Calculated properties

Formula	Symmetry	Case	Theory	Result	experimental value
SnP2O6F2	P-3	As substituting for P, 1 in 6	r2SCAN+D3(BJ)	lattice parameter a 5.051 Å; lattice constant c 6.661 Å; average nearest-neighbor distance at the 4-coordinate dopant site 1.677 Å; relative change in mean atomic volume 1.761 %	-
MgSSe2Zn2	#8	-	r²SCAN	lattice parameter a 20.75 Å; b-axis length 4.011 Å; lattice constant c 6.947 Å	-
BaGe2Mg2	#139	-	r²SCAN	lattice parameter a 4.666 Å; lattice constant c 11.36 Å	a = 4.67, c = 11.33 Å (diffraction)
Hg3SSeTe	#44	P incorporated on the S sublattice, site fraction 1/5	r²SCAN	lattice parameter a 4.406 Å; b-axis length 4.401 Å; lattice constant c 18.61 Å; average nearest-neighbor distance at the 4-coordinate dopant site 2.477 Å; relative change in mean atomic volume -0.538 %	-
CsCl-type CoTi	-	Bi incorporated on the Co sublattice, site fraction 1/16	r²SCAN	lattice parameter a 3.026 Å; average nearest-neighbor distance at the 8-coordinate dopant site 2.771 Å; relative change in mean atomic volume 3.868 %	-
Ba4Al5	P63/mmc	-	r²SCAN	lattice parameter a 6.086 Å; lattice constant c 18.04 Å	a = 6.092, c = 17.782 Å (single crystal, X-ray diffraction)
Sc6GeS5	C2/m	B substituting for S (site 3 of 3), 1 in 20	r²SCAN	lattice parameter a 6.448 Å; b-axis length 11.15 Å; lattice constant c 6.445 Å; average nearest-neighbor distance at the 6-coordinate dopant site 2.422 Å; relative change in mean atomic volume -0.397 %	-
magnesium aluminate	#63	As incorporated on the Al sublattice, site fraction 1/20	HSE06	lattice parameter a 2.790 Å; b-axis length 9.209 Å; lattice constant c 9.432 Å; average nearest-neighbor distance at the 6-coordinate dopant site 2.090 Å; relative change in mean atomic volume 1.979 %	-
TiMo3S2Te6	P3m1	As substituting for Te (site 1 of 6), 1 in 24	r2SCAN+rVV10	lattice parameter a 3.461 Å; lattice constant c 27.40 Å; average nearest-neighbor distance at the 3-coordinate dopant site 2.509 Å; relative change in mean atomic volume -0.930 %	-
spinel magnesium orthosilicate	-	Cd incorporated on the Si sublattice, with 12.5% cadmium	r²SCAN	lattice parameter a 8.158 Å; average nearest-neighbor distance at the 4-coordinate dopant site 2.078 Å; relative change in mean atomic volume 3.639 %	-
SnYZn	#194	Pb incorporated on the Sn sublattice, site fraction 1/12	r²SCAN	lattice parameter a 4.458 Å; lattice constant c 16.19 Å; average nearest-neighbor distance at the 3-coordinate dopant site 2.734 Å; relative change in mean atomic volume 0.320 %	-
ordered Sn0.25Ge0.75S0.5Se0.5	#8	-	r2SCAN+rVV10	lattice parameter a 8.955 Å; b-axis length 7.604 Å; lattice constant c 11.02 Å	-
Fe8GaSc3	#8	Os incorporated on the Fe sublattice (site 1 of 4), site fraction 1/24	r²SCAN	lattice parameter a 8.554 Å; b-axis length 4.939 Å; lattice constant c 8.602 Å; average nearest-neighbor distance at the 6-coordinate dopant site 2.509 Å; relative change in mean atomic volume 0.537 %	-
Cu2O4Sc	#15	Y incorporated on the Sc sublattice, site fraction 1/4	r²SCAN	lattice parameter a 7.607 Å; b-axis length 9.415 Å; lattice constant c 5.446 Å; average nearest-neighbor distance at the 8-coordinate dopant site 2.357 Å; relative change in mean atomic volume 2.639 %	-
In2Ni8P	#123	-	r²SCAN	lattice parameter a 3.662 Å; lattice constant c 10.09 Å	-
inverse Heusler CoFe2Ge	-	Be incorporated on the Co sublattice, site fraction 1/8	r²SCAN	lattice parameter a 5.692 Å; average nearest-neighbor distance at the 8-coordinate dopant site 2.488 Å; relative change in mean atomic volume 0.146 %	-
D019 Fe3Ga	-	Co incorporated on the Ga sublattice, site fraction 1/6	r²SCAN	lattice parameter a 5.128 Å; lattice constant c 4.277 Å; average nearest-neighbor distance at the 12-coordinate dopant site 2.586 Å; relative change in mean atomic volume -0.119 %	-
CdHg3Zn2Te6	Pm	-	r²SCAN	lattice parameter a 7.860 Å; b-axis length 4.529 Å; lattice constant c 11.11 Å	-
ordered W0.5Mo0.5Ge0.5Si1.5	#99	In incorporated on the Si sublattice (next to 1 Ge, 4 Mo, 4 Si and 1 W), +0.75% equibiaxial strain parallel to (001), In doping level 16.7%	PBEsol	lattice parameter a 3.249 Å; lattice constant c 8.177 Å; average nearest-neighbor distance at the 10-coordinate dopant site 2.729 Å; relative change in mean atomic volume 3.572 %	-
BiMg2O6V	#63	Se incorporated on the O sublattice (4-fold site), site fraction 1/24	r²SCAN	lattice parameter a 8.014 Å; b-axis length 12.48 Å; lattice constant c 5.555 Å; average nearest-neighbor distance at the 4-coordinate dopant site 2.568 Å; relative change in mean atomic volume 4.596 %	-
Sr3Ca2Al5Sn	P-6m2	Cd substituting for Ca, 25% Cd	r²SCAN	lattice parameter a 5.692 Å; lattice constant c 10.75 Å; average nearest-neighbor distance at the 16-coordinate dopant site 3.756 Å; relative change in mean atomic volume -0.891 %	-
CoMnRuSn	#216	-	PBEsol	lattice parameter a 6.046 Å; calculated density 10.03 g/cm^3; mean nearest-neighbour (NN) spacing 2.618 Å; separation of the closest pair of atoms 2.618 Å	-
Ni5PV	#123	-	r²SCAN	lattice parameter a 3.560 Å; lattice constant c 6.259 Å; calculated density 7.860 g/cm^3; mean nearest-neighbour (NN) spacing 2.307 Å; mean nearest-neighbour (NN) distance of phosphorus for a coordination number of 8 2.222 Å	-
Pb2S2SeSn	#1	-	r²SCAN	lattice parameter a 6.036 Å; b-axis length 7.371 Å; lattice constant c 8.546 Å	-
ClCs2I5Nb	#107	F incorporated on the Cl sublattice, site fraction 1/4	r²SCAN	lattice parameter a 8.308 Å; lattice constant c 11.21 Å; ⟨dNN⟩ at the dopant site 1.876 Å; relative change in mean atomic volume 0.437 %	-
magnesium cyanamide	#194	-	r²SCAN	lattice parameter a 3.262 Å; lattice constant c 9.422 Å	-
yuanjiangite (AuSn)	-	Ti incorporated on the Sn sublattice, with 6.25% titanium	r²SCAN	lattice parameter a 4.336 Å; lattice constant c 5.603 Å; relative change in mean atomic volume -1.026 %	-
tetradymite-type Sb2SeTe2	-	Hf incorporated on the Sb sublattice, site fraction 1/14	rVV10	lattice parameter a 4.321 Å; lattice constant c 29.94 Å; average nearest-neighbor distance at the 6-coordinate dopant site 2.848 Å; relative change in mean atomic volume 0.310 %	-
Ca2AgIn8	P4/mmm	Si substituting for In (site 2 of 3), 1 in 32	r²SCAN	lattice parameter a 4.778 Å; lattice constant c 12.11 Å; average nearest-neighbor distance at the 12-coordinate dopant site 3.268 Å; relative change in mean atomic volume -0.743 %	-
MoS3TaTe	#6	-	r2SCAN+D3(BJ)	lattice parameter a 5.776 Å; b-axis length 3.283 Å; lattice constant c 13.15 Å	-
HfZr2NbN4	R-3m	C substituting for N (next to 3 Hf and 3 Zr), 25% C	r²SCAN	lattice parameter a 3.229 Å; lattice constant c 31.44 Å; average nearest-neighbor distance at the 6-coordinate dopant site 2.282 Å; relative change in mean atomic volume 2.054 %	-
BaCoNiP2	-	(100) film, about 8 Å thick	PBEsol	lattice parameter a 3.790 Å; b-axis length 12.12 Å; mean nearest-neighbour (NN) spacing 2.363 Å; separation of the outermost nuclei along the surface normal 6.011 Å	-